First-principles data

At the PET-OMat-S+D3(BJ) (machine-learned potential) level, 21R-SiC in R3m (shear strain of +4.5% between the [1-100] and [0001] directions) shows an E(ε) − E(0) of 10.49 meV per atom and a τ of 7.296 GPa. According to HSE06, ordered MgS0.25Se0.75 in Amm2 (+3.6% biaxial strain parallel to (001)) has a lattice parameter a of 4.301 angstrom, a unit-cell edge length b of 8.606 angstrom, a c-axis lattice parameter of 11.11 angstrom, a density ρ of 2.957 g/cm3, a nearest-neighbor distance averaged over all atoms of 2.531 angstrom and a minimum first-shell distance around Se of 2.566 angstrom. At the PBEsol level, Ag2ZnSiSSe3 in Cm (+2.4% biaxial strain parallel to (001)) shows an electron effective mass of 0.10 m_0. According to TPSS, A15 Nb3Pt has a mean atomic volume of 17 Å3/atom. When it is measured, the volume is 17.16 Å³/atom (diffraction). According to r2SCAN, ordered HfSe0.75S0.25 in C2 has a bulk modulus B of 143 GPa. At the TM level, PtPdSn4 in P4/mmm shows a D(E) averaged from about 0.2 eV below to about 0.2 eV above E_F of 0.367 states/eV per atom. At the r2SCAN+D3(BJ) level, ZrSn2S2Se4 in Cm shows an enthalpy of formation of -0.8 eV/atom. At the PBEsol level, Ca2Pt2GaSn3 in Cm shows a mean atomic volume of 21 Å3/atom.